{"formula": "ZrPtS2Se2", "sg": "P3m1, trigonal", "case": "substitutional Cl impurity at the S site (next to 3 Zr), on 1 of 8 sublattice sites", "xc": "r²SCAN+D3(BJ)", "lattice constant a [Å]": 3.656, "lattice constant c [Å]": 11.40, "mean distance from the doped site to its 3 nearest neighbours [Å]": 2.675, "change in volume per atom [%]": 0.180}
{"formula": "GeSi5N8", "sg": "Pm, monoclinic", "xc": "DFT (r2SCAN)", "lattice constant a [Å]": 7.659, "lattice constant b [Å]": 2.933, "lattice constant c [Å]": 7.685}
{"formula": "Al6P5N", "sg": "P31m, trigonal", "xc": "DFT (r2SCAN)", "lattice constant a [Å]": 6.453, "lattice constant c [Å]": 6.099}
{"formula": "Ti2AuCuSi4", "sg": "P-4m2, tetragonal", "xc": "DFT (PBEsol)", "lattice constant a [Å]": 3.623, "lattice constant c [Å]": 8.639}
{"formula": "LaFe2AsN", "sg": "Cmcm, orthorhombic", "xc": "DFT (PBEsol)", "lattice constant a [Å]": 3.829, "lattice constant b [Å]": 10.70, "lattice constant c [Å]": 6.826, "density [g/cm³]": 8.066, "mean distance to the nearest neighbour [Å]": 2.060, "shortest distance between two atoms [Å]": 1.757, "measured": "a = 3.799, b = 11.115, c = 7.187 Å (300 K, powder X-ray diffraction, on the paper's own axes)"}
{"formula": "GaAl5N5P", "sg": "P3m1, trigonal", "case": "substitutional Hg impurity at the Al site (site 2 of 5), on 1 of 15 sublattice sites", "xc": "DFT (LDA)", "lattice constant a [Å]": 3.197, "lattice constant c [Å]": 16.07, "mean distance from the doped site to its 4 nearest neighbours [Å]": 2.244, "change in volume per atom [%]": 2.580}
{"formula": "TaNbN2", "sg": "Imm2, orthorhombic", "case": "substitutional B impurity at the N site (next to 4 Nb and 2 Ta), 25% B doping", "xc": "DFT (r2SCAN)", "lattice constant a [Å]": 2.996, "lattice constant b [Å]": 11.52, "lattice constant c [Å]": 5.215, "mean distance from the doped site to its 6 nearest neighbours [Å]": 2.255, "change in volume per atom [%]": 4.005}
{"formula": "In4GaAs5", "sg": "Imm2, orthorhombic", "xc": "DFT (r2SCAN)", "lattice constant a [Å]": 4.256, "lattice constant b [Å]": 21.30, "lattice constant c [Å]": 6.019, "density [g/cm³]": 5.500, "mean distance to the nearest neighbour [Å]": 2.569, "mean distance from As to its 4 nearest neighbours [Å]": 2.609}
{"formula": "Al4SbAs3", "sg": "P-43m, cubic", "xc": "DFT (r2SCAN)", "lattice constant a [Å]": 5.805}
{"formula": "TaNbTe8", "sg": "P422, tetragonal", "xc": "DFT (PBE)", "lattice constant a [Å]": 6.630, "lattice constant c [Å]": 6.952, "density [g/cm³]": 7.035, "mean distance to the nearest neighbour [Å]": 2.904, "shortest distance between two atoms [Å]": 2.904}
{"formula": "CdGeN2", "sg": "P3m1, trigonal", "case": "substitutional Al impurity at the Ge site, +1% biaxial strain in the (0001) plane (indexed on the ordered cell), 25% Al doping", "xc": "DFT (PBE)", "lattice constant a [Å]": 3.360, "lattice constant c [Å]": 5.785, "mean distance from the doped site to its nearest neighbour [Å]": 1.820, "change in volume per atom [%]": -0.509}
{"formula": "rock-salt InP", "sg": "Fm-3m, cubic", "xc": "DFT (PBEsol)", "lattice constant a [Å]": 5.458}
{"formula": "Hf4CN3", "sg": "R-3m, rhombohedral", "xc": "DFT (PBEsol)", "lattice constant a [Å]": 3.198, "lattice constant c [Å]": 31.32}
{"formula": "TiNbP2", "sg": "Imm2", "xc": "DFT (PBE)", "lattice constant a [Å]": 3.317, "lattice constant b [Å]": 3.319, "lattice constant c [Å]": 11.47, "density [g/cm³]": 5.331, "mean distance to the nearest neighbour [Å]": 2.515, "shortest distance between two atoms [Å]": 2.506}
{"formula": "WSiC2", "sg": "R3m, rhombohedral", "xc": "DFT (PBE)", "lattice constant a [Å]": 3.110, "lattice constant c [Å]": 16.87}
{"formula": "Sc2TiSiO7", "sg": "Cm, monoclinic", "xc": "DFT (PBEsol)", "lattice constant a [Å]": 6.394, "lattice constant b [Å]": 8.654, "lattice constant c [Å]": 4.947, "density [g/cm³]": 3.444, "mean distance to the nearest neighbour [Å]": 1.775, "β of the conventional cell [°]": 101.8}
{"formula": "NbPt2", "sg": "Immm, orthorhombic", "xc": "DFT (PBEsol)", "lattice constant a [Å]": 2.787, "lattice constant b [Å]": 3.951, "lattice constant c [Å]": 8.452, "density [g/cm³]": 17.23, "mean distance to the nearest neighbour [Å]": 2.783, "shortest distance between two atoms [Å]": 2.780, "measured": "a = 2.801, b = 3.951, c = 8.459 Å (diffraction, on the paper's own axes)"}
{"formula": "Ga2Al4PAs5", "sg": "Cm, monoclinic", "case": "substitutional Sb impurity at the As site (site 1 of 5), on 1 of 15 sublattice sites", "xc": "DFT (PBEsol)", "lattice constant a [Å]": 14.85, "lattice constant b [Å]": 3.997, "lattice constant c [Å]": 9.546, "mean distance from the doped site to its 4 nearest neighbours [Å]": 2.592, "change in volume per atom [%]": 1.429}
{"formula": "MgZn4O5", "sg": "Imm2", "xc": "DFT (PBEsol)", "lattice constant a [Å]": 3.233, "lattice constant b [Å]": 16.12, "lattice constant c [Å]": 4.544}
{"formula": "GeSi3", "sg": "Cm, monoclinic", "case": "substitutional P impurity at the Si site (site 4 of 6), 8.33% P doping", "xc": "DFT (PBE)", "lattice constant a [Å]": 14.43, "lattice constant b [Å]": 3.908, "lattice constant c [Å]": 6.778, "mean distance from the doped site to its 4 nearest neighbours [Å]": 2.406, "change in volume per atom [%]": -0.643}
{"formula": "pyrite-type OsS2", "sg": "Pa-3, cubic", "case": "substitutional Ta impurity at the Os site, 12.5% Ta doping", "xc": "DFT (PBE)", "lattice constant a [Å]": 5.715, "mean distance from the doped site to its 6 nearest neighbours [Å]": 2.452, "change in volume per atom [%]": 2.926}
{"formula": "beta-SrSi2", "sg": "I4_1/amd, tetragonal", "case": "substitutional K impurity at the Sr site, on 1 of 10 sublattice sites", "xc": "DFT (r2SCAN)", "lattice constant a [Å]": 4.452, "lattice constant c [Å]": 13.84, "mean distance from the doped site to its 12 nearest neighbours [Å]": 3.323, "change in volume per atom [%]": 0.289}
{"formula": "GaTe", "case": "Se substituting for Te in a sheet, 1 in 18", "xc": "DFT (PBE)", "lattice constant a [Å]": 4.113, "height between the outermost atoms [Å]": 5.113, "mean distance from the doped site to its 3 nearest neighbours [Å]": 2.538, "change in area per atom [%]": -0.820}
{"formula": "CdSnSbBi", "sg": "R3m, rhombohedral", "case": "substitutional Al impurity at the Cd site, 25% Al doping", "xc": "DFT (PBEsol)", "lattice constant a [Å]": 4.670, "lattice constant c [Å]": 22.36, "mean distance from the doped site to its 4 nearest neighbours [Å]": 2.738, "change in volume per atom [%]": -1.254}